Simulation summary

Y3Ru6Sn5 (Immm); DFT (r2SCAN); volume: 20.1 Å³/atom
PaLiP2 (I4_1/amd); r²SCAN+rVV10; volume: 22.4 Å³/atom
LiH (P6_3/mmc); r²SCAN+rVV10; volume: 9.3 Å³/atom [measured: LiH (Fm-3m): volume 8.45 Å³/atom (diffraction)]
Sn2Cs3Br9 (Pnma), spin-restricted; r²SCAN+rVV10; volume: 35.9 Å³/atom
InNi2La2 (Cmmm); DFT (r2SCAN); volume: 23.1 Å³/atom
ZrNd3Sb5 (P6_3/mcm); r²SCAN+rVV10; volume: 27.3 Å³/atom
GaAg (R-3m); DFT (r2SCAN); volume: 17.0 Å³/atom [measured: GaAg (Pm-3m): volume 15.94 Å³/atom (diffraction)]
Co2NbYGe2Si2 (Immm); DFT (r2SCAN); volume: 15.4 Å³/atom
Sc2SbTe (P6_3/mmc); r²SCAN+rVV10; volume: 25.2 Å³/atom
PdK2I4 (P4/mmm); DFT (r2SCAN); volume: 42.6 Å³/atom
Th2SnN2S2 (R-3m); DFT (r2SCAN); volume: 21.0 Å³/atom
WCsO2F3 (Imma); DFT (r2SCAN); volume: 18.5 Å³/atom
CrGa2S4 (C2/m); r²SCAN+rVV10; volume: 20.1 Å³/atom
PbUO4 (R-3m); BEEF-vdW; volume: 14.7 Å³/atom
cubic MgRbH3; DFT (r2SCAN); volume: 13.8 Å³/atom
Hf4CN3 (R-3m); DFT (PBEsol); volume: 11.6 Å³/atom
ReTi2Na3O9 (P2_1/c), spin-restricted; DFT (r2SCAN); volume: 10.9 Å³/atom
TlRb2Ge3F9 (P3m1); DFT (r2SCAN); volume: 19.6 Å³/atom
In2AcLa5 (I4/mmm); DFT (r2SCAN); volume: 33.6 Å³/atom
stannite CoCu2SiS4; DFT (r2SCAN); volume: 17.6 Å³/atom [measured: volume 17.87 Å³/atom (diffraction)]
BaSbS2I (Cmcm); DFT (r2SCAN); volume: 32.5 Å³/atom
Na2O2 (Cmce); r²SCAN+rVV10; volume: 12.6 Å³/atom [measured: Na2O2 (P-62m): volume 12.48 Å³/atom (diffraction)]
LiNaTe (P-6m2); r²SCAN+rVV10; volume: 26.7 Å³/atom [measured: LiNaTe (Pnma): volume 25.07 Å³/atom (diffraction)]
stetindite (CeSiO4); DFT (r2SCAN); volume: 12.7 Å³/atom [measured: volume 12.49 Å³/atom (diffraction)]
2H-MoTe2; vdW-DF-cx; volume: 24.7 Å³/atom [measured: volume 24.96 Å³/atom (diffraction)]
YCaS2 (R-3m); DFT (r2SCAN); volume: 21.9 Å³/atom
InZnCs2Cl5 (I4/mcm); r²SCAN+rVV10; volume: 31.6 Å³/atom
Rb2SBr6 (Fm-3m); r²SCAN+rVV10; volume: 30.6 Å³/atom
Ba2Na2O3 (I2_13); DFT (r2SCAN); volume: 19.6 Å³/atom
K3LuSi2O7 (P63/mmc); DFT (r2SCAN); volume: 15.2 Å³/atom [measured: volume 15.09 Å³/atom (diffraction)]
Zr5Ba5Ge2S19 (P2_1); DFT (r2SCAN); volume: 24.7 Å³/atom
Pb12MoS2 (P-3m1); r²SCAN+rVV10; volume: 28.3 Å³/atom